First-principles data

| Crystal | Space group | Case | Theory | Remark | Result | expt. |
|---|---|---|---|---|---|---|
| SrSi | #71 | - | r²SCAN+rVV10 | - | G 34 GPa; Young's modulus 83 GPa | - |
| MgGa₂GeN₄ | #121 | interstitial Pd | the study of a defect (r²SCAN, against HSE06's band edges) | - | defect formation energy at mid-gap under the most favorable growth conditions 6.29 eV; ΔE_f of the interstitial (E_F at mid-gap, μ of the pure element) 5.26 eV | - |
| Zn₃WO₆ | #146 | - | r²SCAN+rVV10 | - | formation energy -1.9 eV atom⁻¹ | - |
| MoB | #187 | - | DFT-r2SCAN | - | volume 11 A^3/atom | MoB (I41/amd): volume = 10.23 Å³/atom (diffraction) |
| Sr₈Bi₅I | #82 | - | r²SCAN+rVV10 | - | formation energy -1.3 eV atom⁻¹ | - |
| LaSc5Rh4 | P4/mmm | - | r²SCAN+rVV10 | - | G 45 GPa; Young's modulus 117 GPa | - |
| beta-InSe | #194 | - | DFT-r2SCAN | - | formation energy -0.7 eV atom⁻¹ | InSe (R3m): formation enthalpy = -118 kJ/mol (at 298 K) |
| Fe13Pb3 | Pm-3m | - | DFT-r2SCAN | - | average energy of a set of vacancies -0.45 eV | - |
| ScRhSi | #62 | - | DFT-r2SCAN | - | K_0 159 GPa | - |
| Rb₃OCl | #62 | - | r²SCAN+rVV10 | - | volume 30 A^3/atom | - |
| half-Heusler ThRhSb | - | - | DFT-r2SCAN | - | G 47 GPa; Young's modulus 125 GPa | - |
| PrAgAs2 | Pnma | - | r²SCAN+rVV10 | - | formation energy -0.9 eV atom⁻¹ | - |
| AlS | #194 | - | HSE06+D3 | - | total magnetic moment per atom 0.0 μ_B/atom | - |
| CdBe₄Te₅ | #119 | - | DD-RSH-CAM with spin-orbit coupling | - | calculated bandgap energy 2.5 eV | - |
| Ba₅Nb₄O₁₅ | #164 | - | r²SCAN+rVV10 | - | calculated bandgap energy 3.2 eV | band gap = 3.78 eV (powder, diffuse reflectance) |
| Ti₃Ir₃Al₂(0001) | #160 | - | DFT-r2SCAN | - | surface energy γ 2.0 J/m^2 | - |
| SrRuB(001) | #129 | - | RPA, on RPBE's structures | - | RPA adsorption energy of CO -1.07 eV | - |
| Zr5S2 | C2/c | - | DFT-r2SCAN | - | crystal density 6.28 g/cm^3; energy relative to the most stable decomposition products 58 meV/atom; atomisation energy per atom 5.91 eV atom⁻¹; D(E_F) 0.57 per eV per atom | - |
| Ag₈In₈Te₁₅S | #5 | - | HSEsol | - | volume 32 A^3/atom | - |
| CaV₂O₄ | #62 | - | DFT-r2SCAN | - | formation energy -2.9 eV atom⁻¹ | - |
| Ba₁₅Cu₃₂GeO₃₂(100) | #119 | - | DFT-r2SCAN | may be polar | surface energy γ 0.6 J/m^2 | - |
| half-Heusler LiInSn | - | - | DFT-HSE06 | - | calculated bandgap energy 0.0 eV | - |
| Sc₄SiN₃(101̄0) | #194 | - | DFT-r2SCAN | - | E_vac − E_F 2.8 eV | - |
| La₄Ir₂Br(0001) | #166 | - | RPBE | - | ΔE_ads of undissociated N₂ at the RPBE level -0.16 eV | - |
| Hf₆CN₅ | #12 | - | DFT-r2SCAN | - | formation energy -1.8 eV atom⁻¹ | - |
| ZnRuO4 | Cmmm | - | DFT-r2SCAN | - | crystal density 6.04 g/cm^3; atomisation energy per atom 4.28 eV atom⁻¹; D(E_F) 0.137 per eV per atom | - |
| Na₅Y₄Si₄O₁₆F | #82 | - | DFT-r2SCAN | - | crystal density 3.95 g/cm^3; energy relative to the most stable decomposition products 5 meV/atom; atomisation energy per atom 6.08 eV atom⁻¹ | - |
| Sr2HfO4 | P42/ncm | - | DFT-r2SCAN | - | self-trapped hole (STH) level above E_v 1.90 eV; E_ST (hole) 0.74 eV; depth of the self-trapped hole level on O 1.90 eV | - |
| Ti₂NiB₂ | #127 | - | DFT-r2SCAN | - | ⟨γ⟩_Wulff 2.796 J/m^2; dominant facet family's share of the equilibrium crystal shape (ECS) area 47 %; flatness of the equilibrium crystal habit 1; elongation of the equilibrium crystal habit 1.05; ECS sphericity 0.94; formation energy at a particle size of 5 nm -0.540 eV atom⁻¹ | - |
| Sr2PdAl2 | Immm | (100) surface | the study of adsorption in HSE06 (starting from r²SCAN's structures) | - | E_ads(O) from HSE06 -2.409 eV | - |
| Cu₅O₂(AsO₄)₂ | #2 | - | r²SCAN+U | - | crystal density 5.13 g/cm^3; energy relative to the most stable decomposition products 14 meV/atom | - |
| LaSnO | P4/nmm | - | HSE06+D3 | - | formation energy -2.3 eV atom⁻¹ | - |